Calculated properties

[r2SCAN+rVV10] CuPt-ordered GaAlAs₂ (R3m): mass density = 4.52 g/cc, energy relative to competing phases = 3 meV per atom, cohesive energy = 3.75 eV/atom
[PBEsol] B1 hafnium(III) nitride, compare: structure: volume calculated with the PBEsol functional = 11.40 Å³/atom, E_form at the PBEsol level = -1.875 eV/atom [experimental value: volume = 11.53 Å³/atom (diffraction), formation enthalpy = -369.4 kJ/mol, or -1.914 eV/atom (NaCl type)]
[the study of doping limits (r2SCAN, against HSE06's band edges)] AgMg₂InSe₄ (Pmn2₁): p-type doping limit above the VBM = 0.76 eV, depth of the n-type pinning level below the bottom of the conduction band = 0.24 eV
[HSE06, of the electrons alone, at long wavelengths] Sr₆HfO₈ (Fm3̄m): refractive index (RI) = 1.790, Δn = 0.000